{"formula": "Sc₂TiN₂O₂", "sg": "P6̄m2, #187", "xc": "PBEsol", "volume [Å³ per atom]": 11.6}
{"formula": "MgCrBO₄", "sg": "Ccc2, #37", "xc": "PBE+U", "volume [Å³ per atom]": 11.1}
{"formula": "LiMg₂", "sg": "P6₃/mmc, #194", "xc": "MEAM (force field)", "volume [Å³ per atom]": 21.7}
{"formula": "Al2PAs", "sg": "Cm", "xc": "PET-OMat-S (machine-learned potential)", "volume [Å³ per atom]": 22.1}
{"formula": "LuGa₂AlO₆", "sg": "R3, #146", "xc": "revTPSS", "volume [Å³ per atom]": 10.2}
{"formula": "NaCl-type ytterbium(II) selenide", "xc": "TPSS", "volume [Å³ per atom]": 25.5, "observed": "volume 22.67 Å³/atom (diffraction)"}
{"formula": "NbW₃Mo₂", "sg": "Amm2, #38", "case": "+0.75% strain applied along the [010] axis", "xc": "PBEsol", "volume [Å³ per atom]": 15.9}
{"formula": "ordered Si₂.₅Ge₀.₅P₄", "sg": "Pm, #6", "xc": "PBE", "volume [Å³ per atom]": 21.3}